Calculated properties

[HSE06] Ta6CSb in R-3, rhombohedral (remark: without LO-TO splitting): highest zone-center phonon frequency = 704 cm⁻¹
[optPBE-vdW] AuZn2AlTe4 in I-42m, tetragonal: formation energy = -0.38 eV per atom
[r2SCAN] NaY2AgSe4 in P2/m, monoclinic, at p = 3 GPa: longest distance from Ag to its first shell of neighbours = 2.904 Å, change in volume = -5.110 %
[HISS] zinc carbodiimide (ZnCN2) in R-3m, rhombohedral: theoretical band gap = 3.99 eV [measured: ZnCN2 (I-42d): band gap = 4.32 eV (indirect gap)]
[PBEsol] WNi2Al in P63/mmc, hexagonal: density of states within about 0.2 eV of the Fermi level = 0.727 states/eV per atom, shear modulus (Hill average) = 104.1 GPa, Young's modulus (Hill average) = 271.2 GPa, elastic constant C11 = 358.4 GPa, elastic constant C12 = 161.8 GPa, elastic constant C13 = 143.1 GPa
[HSE06] NaCdIrH6 in F-43m, cubic: theoretical band gap = 4.61 eV
[HSE06] Mg2HfTiO6 in R3, rhombohedral: theoretical band gap = 5.43 eV
[PBEsol] Pb4SSe2Te in P-4m2: density = 6.011 g/cm³, mean distance to the nearest neighbour = 2.918 Å, lattice constant a = 4.882 Å, lattice constant c = 13.29 Å, mean distance from the Pb site to its 4 nearest neighbours = 2.956 Å
[PET-MAD-S 1.6 (machine-learned potential)] Na2Mg2AsSb in P4mm, tetragonal: elastic constant C44 = 19.21 GPa, Poisson's ratio (Hill average) = 0.216, longitudinal speed of sound in a polycrystal = 4.424 km/s, transverse speed of sound in a polycrystal = 2.661 km/s, elastic Debye temperature = 300.1 K
[r2SCAN] Ag2SbS3 in Imm2, orthorhombic: elastic Debye temperature = 160.6 K
[r2SCAN] LaCuTe in P-6m2, hexagonal: density = 7.427 g/cm³, mean distance to the nearest neighbour = 2.822 Å, lattice constant a = 4.427 Å, lattice constant c = 4.348 Å, mean distance from the Cu site to its 3 nearest neighbours = 2.556 Å
[PBEsol] PbZnSe2 in Cm: formation energy = -0.45 eV per atom
[HSE06] Y3Ru2Cu in P4/mmm, tetragonal (remark: doubtful: it includes the strain energy of another functional's geometry): formation energy = -0.43 eV per atom
[LDA] AgCuF6 in R-3: net magnetic moment = 0.00 μB per atom
[HISS] MgYZn2 in Fm-3m: volume = 19.9 Å³ per atom
[PBEsol] TaCoIr2 in I-4m2, tetragonal: volume = 13.8 Å³ per atom
[SevenNet-l3i5 (machine-learned potential)] Ga4AlP2As3 in R3m, rhombohedral, -3% (0001) biaxial strain: volume = 21.4 Å³ per atom
[AM05] Y2PdAuAl4 in Amm2 (remark: doubtful: it includes the strain energy of another functional's geometry): formation energy = -0.75 eV per atom
[PET-OMAD-S (machine-learned potential)] KAgSe in P4/nmm, tetragonal, under +3.6% shear between [001] and [110]: energy relative to the unstrained cell = 1.320 meV/atom, shear stress = 0.463 GPa
[HSE06] HfTaNi2Ge4 in P4mm, tetragonal: volume = 15.2 Å³ per atom
[LDA] InGeGaTe3 in C2, monoclinic: volume = 26.1 Å³ per atom
[HSE06+D3(BJ)] ordered Al0.5In0.5Se2 in C2/m, monoclinic: theoretical band gap = 1.09 eV
[rSCAN] Cd2Mg3S2Te3 in R3m, rhombohedral, +2% (0001) biaxial strain: volume = 30.7 Å³ per atom
[Stillinger-Weber (force field)] Cd5Hg3S8 in P3m1, -3% biaxial strain in the (0001) plane, other dimensions held: energy relative to the unstrained cell = 22.35 meV/atom, mean in-plane stress, positive in tension = -5.068 GPa